Computed values

Formula, Symmetry, Case, Functional, Remark, Highest zone-center phonon [cm⁻¹], experimental value
NiSn, P6/mmm, -, HSE03, without LO-TO splitting, 258, -
chalcopyrite CuGaTe2, I-42d, uniaxially strained by +3% along [100], HSE06, without LO-TO splitting, 207, -
NaLiSeO4, F-43m, -, MACE-MPA-0+D3(BJ) (machine-learned potential), without LO-TO splitting, 917, -
ScZr2HgN, P4/mmm, -, HSE06, without LO-TO splitting, 552, -
PdCoO2 delafossite, -, (0001)-plane biaxial strain: +1.2%, HSE06, without LO-TO splitting, 747, "unstrained PdCoO2 (delafossite, R-3m): highest zone-centre phonon = 730 cm⁻¹ (single crystal)"
CaCu2GaSi, I4mm, -, HSE06, without LO-TO splitting, 313, -
NbS, P-6m2, (10-10)-plane biaxial strain: +1%, r²SCAN, without LO-TO splitting, 354, -
Ag2CuAsS4, I-4, -, PET-OMAD-S (machine-learned potential), without LO-TO splitting, 337, -
W4Cu, I4/m, -, EAM (force field), without LO-TO splitting, 235, -
InSbO2, R-3m, -, HSE06, without LO-TO splitting, 540, -
B11 TiAg, P4/nmm, "+2.4% uniaxial strain along [110], other dimensions held", MACE-MPA-0 (machine-learned potential), without LO-TO splitting, 273, -
GaCu3, Pm-3m, -, PBEsol, without LO-TO splitting, 235, -
In2Ga2BAs5, I-4m2, -, MACE-MPA-0 (machine-learned potential), without LO-TO splitting, 378, -
Ca2SiTe4, I-42m, -, PET-MAD-S 1.6 (machine-learned potential), without LO-TO splitting, 361, -
PbGe, P63mc, -, PBEsol, without LO-TO splitting, 186, -
BAlAs2, Pmm2, (001)-plane biaxial strain: +3%, HSE06, without LO-TO splitting, 629, -